First-principles data

We ran GFN1-xTB (tight binding) on PbGe12Si3 (P3m1) (remark: without LO-TO splitting) and found that its highest Γ-point phonon frequency is 311 cm-1. When wurtzite CdTe (ε_biax = +3% in the (11-20) plane) is calculated with SevenNet-l3i5 (machine-learned potential) (remark: without LO-TO splitting), the highest Γ-point phonon frequency is 125 cm-1. In the lab, unstrained CdTe (F-43m) shows a highest zone-centre phonon of 141 cm⁻¹ (Raman scattering). We ran DFT (PBEsol) on Mg2MoO8Sc2W (C2/m, no. 12) (+0.75% strain applied along the [010] axis) (remark: not the ground state; without LO-TO splitting) and found that its highest Γ-point phonon frequency is 661 cm-1. When SiGe3O8 (P-4) is calculated with HSE06 hybrid DFT (remark: without LO-TO splitting), the highest Γ-point phonon frequency is 1067 cm-1. When Br2ILi (R-3m, no. 166) is calculated with SevenNet-l3i5 (machine-learned potential) (remark: without LO-TO splitting), the highest Γ-point phonon frequency is 216 cm-1. When Ni4Sb4Ti2Zr (I-42m, no. 121) (+4.5% [100]/[001] shear strain) is calculated with r2SCAN meta-GGA (remark: without LO-TO splitting), the highest Γ-point phonon frequency is 275 cm-1. When AlGaN3Sc (I4mm, no. 107) (pressure: 7.5 GPa) is calculated with DFT (PBEsol) (remark: without LO-TO splitting), the highest Γ-point phonon frequency is 736 cm-1. When spinel MgO4Ti2 (-1% strain applied along the [001] axis) is calculated with GFN1-xTB (tight binding) (remark: without LO-TO splitting), the highest Γ-point phonon frequency is 552 cm-1. We ran r2SCAN meta-GGA on As2BrHSr4 (R-3m, no. 166) (remark: without LO-TO splitting) and found that its highest Γ-point phonon frequency is 640 cm-1. We ran r2SCAN meta-GGA on MgP4 (P21/c) (at 2.5 GPa) (remark: without LO-TO splitting) and found that its highest Γ-point phonon frequency is 501 cm-1. When Ag3GaLa2 (Cm, no. 8) is calculated with PET-OMat-S (machine-learned potential) (remark: without LO-TO splitting), the highest Γ-point phonon frequency is 163 cm-1. When In2LaMg6 (P4/mmm, no. 123) (keeping the SrMg6In2 lattice) is calculated with DFT (PBEsol) (remark: without LO-TO splitting), the highest Γ-point phonon frequency is 242 cm-1. We ran DFT-LDA on I3Rb2Tl (Immm, no. 71) (remark: without LO-TO splitting) and found that its highest Γ-point phonon frequency is 102 cm-1. When Mo2S5SeTa (P3m1, no. 156) is calculated with rVV10 (remark: without LO-TO splitting), the highest Γ-point phonon frequency is 428 cm-1. We ran r2SCAN meta-GGA on AsCa4ClSSe (I-4m2, no. 119) (+0.5% strain applied along the [100] axis) (remark: without LO-TO splitting) and found that its highest Γ-point phonon frequency is 230 cm-1. When OSe3Te (P1, no. 1) is calculated with DFT (PBEsol) (remark: without LO-TO splitting), the highest Γ-point phonon frequency is 544 cm-1. When CuMgRhSn (F-43m, no. 216) is calculated with BEEF-vdW (remark: without LO-TO splitting), the highest Γ-point phonon frequency is 251 cm-1. When Cd2Al2Se3Te2 (P-3m1) is calculated with rVV10 (remark: without LO-TO splitting), the highest Γ-point phonon frequency is 424 cm-1. When BaO2Rh (Cmcm, no. 63) is calculated with DFT (PBEsol) (remark: without LO-TO splitting), the highest Γ-point phonon frequency is 586 cm-1. We ran r2SCAN meta-GGA on LuSc2In2N5 (Imm2) (remark: without LO-TO splitting) and found that its highest Γ-point phonon frequency is 612 cm-1. We ran PET-OMAD-S (machine-learned potential) on AuCa2Sb (Fm-3m, no. 225) (remark: without LO-TO splitting) and found that its highest Γ-point phonon frequency is 182 cm-1. We ran DFT (PBEsol) on Al2Ga2LuN5 (R3m, no. 160) (remark: without LO-TO splitting) and found that its highest Γ-point phonon frequency is 767 cm-1. We ran HSE06 hybrid DFT on hexagonal Ni3Sn (+2.4% strain applied along the [1-100] axis) (remark: without LO-TO splitting) and found that its highest Γ-point phonon frequency is 264 cm-1. When BaSn2Te4Tl2 (C2/m, no. 12) (-3% strain applied along the [010] axis) is calculated with r2SCAN meta-GGA (remark: without LO-TO splitting), the highest Γ-point phonon frequency is 150 cm-1.